Calculated properties

DFT-r2SCAN run on CaMgAg (Pnma) finished: volume = 24.8 Å³ per atom
r2SCAN+rVV10 run on CaBe(CO3)2 (C2) finished: volume = 10.1 Å³ per atom
DFT-r2SCAN run on KCuHfTeS2 (Cmcm) finished: volume = 25.4 Å³ per atom
r2SCAN+rVV10 run on LaPd2Ga3 (P6/mmm) finished: volume = 18.1 Å³ per atom [experiment: volume 18.29 Å³/atom (diffraction)]
r2SCAN+rVV10 run on Ba2CdAs2 (Cmc2_1) finished: volume = 32.2 Å³ per atom [experiment: volume 32.18 Å³/atom (150 K, diffraction)]
DFT (LDA) run on PbMgSe2 (Pmn2_1) finished: volume = 23.9 Å³ per atom
r2SCAN+rVV10 run on PbSn2As3 (C2/m) finished: volume = 28.3 Å³ per atom
optB86b-vdW run on PdBr2F (Immm) finished: volume = 21.7 Å³ per atom